Calculated properties

According to r²SCAN, Ho<sub>3</sub>Ir<sub>2</sub>Pt [P-3m1] has a mean atomic volume of 20 Å3/atom. According to LDA, BaLu2O4 [Fd-3m] has a mean atomic volume of 16 Å3/atom. At the r²SCAN level, FeScSi [Pnma] (no spin) shows a mean atomic volume of 14 Å3/atom. According to r2SCAN+rVV10, Zn(OH)<sub>2</sub>·H<sub>2</sub>O [P2<sub>1</sub>/m] has a mean atomic volume of 8 Å3/atom. At the r²SCAN level, B<sub>4</sub>Ir<sub>3</sub>U [P6<sub>3</sub>/m] shows a mean atomic volume of 12 Å3/atom. According to rev-vdW-DF2, HI<sub>2</sub>Sr<sub>2</sub> [R3m] has a mean atomic volume of 37 Å3/atom. According to r²SCAN, CdOSc<sub>3</sub> [Pm-3m] has a mean atomic volume of 17 Å3/atom. At the rev-vdW-DF2 level, Ge<sub>2</sub>PbS<sub>4</sub>Sn [Pm] shows a mean atomic volume of 23 Å3/atom. When LaPt3 (Pm-3m) is measured, the volume is 16.91 Å³/atom (diffraction). At the r²SCAN level, LaPt<sub>3</sub> [I4<sub>1</sub>/amd] shows a mean atomic volume of 21 Å3/atom. According to r²SCAN, YAcF6 [P-6] has a mean atomic volume of 16 Å3/atom. At the r2SCAN+rVV10 level, H<sub>5</sub>TlZr<sub>3</sub> [P4/nmm] (no spin) shows a mean atomic volume of 12 Å3/atom. Experimentally, ScOF (P21/c) has a volume of 11.46 Å³/atom (diffraction). At the r²SCAN level, monoclinic scandium oxyfluoride shows a mean atomic volume of 11 Å3/atom. According to r²SCAN, In3Zr4N3 [R-3m] has a mean atomic volume of 17 Å3/atom. Measurements on ThBi2 (P4/nmm) find a volume of 31.27 Å³/atom (diffraction). At the r2SCAN+rVV10 level, ThBi2 [P4/nmm] shows a mean atomic volume of 32 Å3/atom. Experiment gives CoO2 (Cm) a volume of 10.12 Å³/atom (diffraction). At the PBE level, CoO2 [I4/m] (no spin) shows a mean atomic volume of 11 Å3/atom. According to r²SCAN, BeF<sub>6</sub>Mg<sub>2</sub> [P-31m] has a mean atomic volume of 9 Å3/atom.